| Compound | Space group | System | observed | Functional | Result |
|---|---|---|---|---|---|
| Fe5ZnO8 | No. 216 | -1.2% uniaxial strain along [110] | - | PET-OMat-S (machine-learned potential) | cell volume per atom 11.2 Å3/atom |
| α-Zr | P63/mmc | -0.5% uniaxial strain along [0001] | unstrained Zr (hcp, P63/mmc): density = 6.51 g/cm³ (293 K); unstrained Zr (α, hcp, P63/mmc): a = 3.23, c = 5.15 Å (phase stable below 840 C) | DFT-PBE | length of lattice vector a 3.236 angstrom; c-axis length 5.153 angstrom; density 6.482 g/cm3; nearest-neighbor distance averaged over all atoms 3.183 angstrom; minimum distance from Zr to its nearest neighbors 3.183 angstrom; distance from Zr to its farthest first-shell neighbor 3.236 angstrom |
| FePt | P-6m2 | at 8 GPa | FePt (P4/mmm) at ambient pressure: volume = 13.80 Å³/atom (diffraction) | DFT-PBEsol | cell volume per atom 13.1 Å3/atom |
| cesium strontium trifluoride (CsSrF3) | No. 221 | - | - | DFT (LDA) | cell volume per atom 20.1 Å3/atom |
| TiCo6Ge6 | P6/mmm | -1.5% biaxial strain in the (0001) plane | - | DFT-PBEsol | length of lattice vector a 4.887 angstrom; c-axis length 7.708 angstrom; density 8.722 g/cm3; nearest-neighbor distance averaged over all atoms 2.420 angstrom; minimum distance from Co to its nearest neighbors 2.380 angstrom; distance from Co to its farthest first-shell neighbor 2.530 angstrom |
| HfMoS4 | P-4m2 | - | - | DFT-PBE | net magnetization 0.33 Bohr magnetons per atom |
| MgHf2O5 | No. 63 | +2.25% uniaxial strain along [001] | - | HSE06@PBE | theoretical energy band gap 6.56 eV |
| Pb2NbSnO6 | No. 123 | - | - | MACE-MPA-0 (machine-learned potential) | cell volume per atom 14.0 Å3/atom |